Task: estimate the DFT-r2SCAN result for Mo2 Si6 Zr1 (No. 21).
Answer: volume 14.3 Å³ per atom

Q: What does PET-OMAD-S (machine-learned potential) give for Cd1 Mg1 S3 Zn1 (No. 8)?
A: The shear modulus (Hill average) is 20.90 GPa, the Young's modulus (Hill average) is 56.46 GPa, the Poisson's ratio (Hill average) is 0.351, the longitudinal speed of sound in a polycrystal is 4.925 km/s, the transverse speed of sound in a polycrystal is 2.362 km/s and the elastic Debye temperature is 282.1 K.

Task: estimate the DFT-PBEsol result for ordered InAs0.2Sb0.8 (No. 160) (remark: without LO-TO splitting).
Answer: highest zone-center phonon frequency 203 cm⁻¹

Q: What does DFT-HSE06 give for Li1 Te2 V1 (No. 194) ((0001) in-plane biaxial strain of +2%, no out-of-plane cell relaxation) (remark: without LO-TO splitting)?
A: The highest zone-center phonon frequency is 326 cm⁻¹.

Q: What does RPA@r2SCAN give for Al1 Ge1 P1 S1 (No. 156)?
A: The formation energy is -0.63 eV per atom.

Task: estimate the DFT-PBEsol result for Al1 O4 W1 (No. 12) (ε_biax = +0.5% in the (010) plane) (remark: without LO-TO splitting).
Answer: highest zone-center phonon frequency 863 cm⁻¹

Q: What does DFT-HSE06 give for B2 Ni1 Ti2 (No. 127) (remark: doubtful: it includes the strain energy of another functional's geometry)?
A: The formation energy is -0.79 eV per atom.

Task: estimate the DFT (LDA) result for 2H-SnS2 (P-3m1) (at 4.5 GPa).
Answer: volume 19.7 Å³ per atom

Q: What does DFT-PBEsol give for Ag5 Y1 (No. 216)?
A: The volume is 18.8 Å³ per atom.

Task: estimate the rVV10 result for Pd1 Ta2 (No. 129) (+0.75% shear, axes [001] and [100]).
Answer: density of states within about 0.2 eV of the Fermi level 0.824 states/eV per atom

Q: What does DFT-HSE06 give for Ca3GeO5 (P-43m)?
A: The elastic constant C44 is 45.68 GPa, the Poisson's ratio (Hill average) is 0.359, the longitudinal speed of sound in a polycrystal is 6.459 km/s, the transverse speed of sound in a polycrystal is 3.029 km/s and the elastic Debye temperature is 416.8 K.

Task: estimate the DFT-r2SCAN result for FeIn (P6/mmm).
Answer: net magnetic moment 1.20 μB per atom

Q: What does DFT (LDA) give for rutile-type RuO2 (ε_biax = -2.25% in the (001) plane)?
A: The volume is 9.8 Å³ per atom.
Experiment gives unstrained RuO2 (P42/mnm) a volume of 10.45 Å³/atom (diffraction).

Q: What does HSEsol give for Ag1 Hf1 Pd1 (No. 129)?
A: The volume is 17.5 Å³ per atom.

Task: estimate the DFT (LDA) result for Mg1 Se2 Sr1 (No. 160) (remark: doubtful).
Answer: mean electron effective mass 0.79 electron masses

Q: What does HSEsol give for MgLuNi2P2 (P-3m1) (on the lattice of MgLaNi2P2)?
A: The density of states within about 0.2 eV of the Fermi level is 0.446 states/eV per atom.